Computed values

| compound | space group | case | functional | remark | result | lab value |
|---|---|---|---|---|---|---|
| CaCo2B2N | I4/mmm | (100) surface, 5.1 Å film | r2SCAN meta-GGA | - | DOS within ~0.2 eV of EF 0.372 states/eV per atom; DOS spin polarization near EF -13.81 %; largest local magnetic moment (spin contribution) 1.306 μ_B | - |
| MgLaNi2As2 | P-3m1 | - | GGA-PBEsol | - | bulk modulus K 112 GPa | - |
| beta-magnesium molybdate | - | chromium substitutional on magnesium (site 1 of 2), on 1 of 4 sublattice sites | HSE06 hybrid DFT | doubtful | calculated largest energy gap near the Fermi level 1.956 eV | MgMoO4 (C2/m): optical gap 4.97 eV (the energy at which the edge's Urbach tails converge, from 100 to 500 K, by optical absorption, on a single crystal) |
| Al6N5As | R3 | selenium substitutional on arsenic, on 1 of 4 sublattice sites | r2SCAN meta-GGA | - | unit-cell edge length a 5.635 Å; unit-cell edge length c 15.77 Å; ⟨dNN⟩ (dopant site, 4-fold coordination) 2.345 Å; atomic volume change ΔΩ/Ω0 0.477 % | - |